DFT results

Q: What does PBE give for SrEuAl8 (space group Cmmm) (-4.5% biaxial strain in the (001) plane, other dimensions held)?
A: The net magnetic moment μ is 0.7 μ_B/atom.

Q: What does AM05 give for VNbO4 (space group P21) (spins alternating (001) planes) (remark: doubtful)?
A: The net magnetic moment μ is 0.0 μ_B/atom.

Q: What does PBE give for CeAu4Si2 (space group Cmmm) (-1.5% biaxial strain in the (100) plane)?
A: The net magnetic moment μ is 0.1 μ_B/atom.

Task: estimate the WC result for NaEuZn2 (space group P4/mmm) (at 1.5 GPa).
Answer: net magnetic moment μ 0.0 μ_B/atom

Q: What does PBE give for bcc Fe (space group Im-3m) (at 2 GPa)?
A: The net magnetic moment μ is 2.2 μ_B/atom.
Measurements on Fe (Im-3m) at ambient pressure find a saturation moment per atom of 2.22 μB (magnetization).

Q: What does PW91 give for TiVO4 (space group I-4m2) (on the lattice of TiNbO4)?
A: The net magnetic moment μ is 0.2 μ_B/atom.

Task: estimate the PBEsol result for Fe3PdNi2 (space group C2/m) (+1% biaxial strain in the (001) plane).
Answer: net magnetic moment μ 1.6 μ_B/atom

Task: estimate the PBEsol result for RuV3O8 (space group Pmmm).
Answer: net magnetic moment μ 0.0 μ_B/atom

Task: estimate the PBEsol result for HfTi2VO8 (space group Pm) (+0.8% uniaxial strain along [100]).
Answer: net magnetic moment μ 0.1 μ_B/atom

Task: estimate the vdW-DF-C09 result for ilmenite TiFeO3 (space group R-3) (+2% biaxial strain in the (0001) plane).
Answer: net magnetic moment μ 0.8 μ_B/atom

Task: estimate the LDA result for a sheet of CdNi2Br6 (+2% uniaxial strain in its plane, at right angles to a shortest lattice vector, other dimensions held).
Answer: net magnetic moment μ 0.4 μ_B/atom

Q: What does PBEsol give for K2CoSe2 (space group Ibam) (remark: not the ground state)?
A: The net magnetic moment μ is 0.6 μ_B/atom.

Q: What does PBE give for TaNb3Co8 (space group R3m) (+1.6% uniaxial strain along [0001], other dimensions held) (remark: doubtful)?
A: The net magnetic moment μ is 0.2 μ_B/atom.

Q: What does PBEsol give for CdCo4O5 (space group Cm) (remark: doubtful)?
A: The net magnetic moment μ is 1.0 μ_B/atom.

Task: estimate the PBE result for K2ReF4Cl2 (space group P4/mmm) (at 6 GPa).
Answer: net magnetic moment μ 0.3 μ_B/atom

Q: What does LDA give for La2TiNbO7 (space group Ama2)?
A: The net magnetic moment μ is 0.1 μ_B/atom.

Task: estimate the PBEsol result for Sr2FeO3F (space group P4/nmm) (+1% biaxial strain in the (001) plane).
Answer: net magnetic moment μ 0.6 μ_B/atom

Task: estimate the PBE result for Fe2CoNi (space group P-6m2).
Answer: net magnetic moment μ 1.6 μ_B/atom

Q: What does MS2 give for monoclinic Cr3Se4 (space group C2/m) (+2% uniaxial strain along [010], other dimensions held)?
A: The net magnetic moment μ is 1.4 μ_B/atom.

Task: estimate the PW91 result for a 2D sheet of MgMnCl4.
Answer: net magnetic moment μ 0.8 μ_B/atom

Task: estimate the r2SCAN result for HfTiV2O8 (space group Pm).
Answer: net magnetic moment μ 0.2 μ_B/atom

Q: What does PBEsol give for Fe2Co2Pd (space group R3m) (remark: doubtful: two programs disagree under PBEsol)?
A: The net magnetic moment μ is 1.8 μ_B/atom.

Q: What does PBE give for stannite Cu2MnSnSe4 (space group I-42m)?
A: The net magnetic moment μ is 0.6 μ_B/atom.

Task: estimate the r2SCAN result for LiNiP2O7 (space group C2).
Answer: net magnetic moment μ 0.1 μ_B/atom

Task: estimate the r2SCAN result for LiTl2VF6 (space group C2/c).
Answer: net magnetic moment μ 0.0 μ_B/atom

Task: estimate the r2SCAN result for K6Ni2O5 (space group C2/m).
Answer: net magnetic moment μ 0.0 μ_B/atom

Task: estimate the PBE+U result for LiMn5O8 (space group R3m).
Answer: net magnetic moment μ 1.4 μ_B/atom

Q: What does revPBE give for V3CrO8 (space group Cmmm) (+0.5% biaxial strain in the (001) plane)?
A: The net magnetic moment μ is 0.4 μ_B/atom.

Q: What does r2SCAN give for GdYSi4 (space group I-4m2)?
A: The net magnetic moment μ is 1.2 μ_B/atom.

Task: estimate the PBE result for Mn2ZnAl (space group P4/mmm) (-0.8% uniaxial strain along [001]).
Answer: net magnetic moment μ 1.3 μ_B/atom

Task: estimate the r2SCAN+D3(BJ)-ATM result for La2TiGaO6 (space group P4/mmm) (at 5 GPa).
Answer: net magnetic moment μ 0.1 μ_B/atom

Task: estimate the PBE result for CaCoNiAs2 (space group I-4m2).
Answer: net magnetic moment μ 0.2 μ_B/atom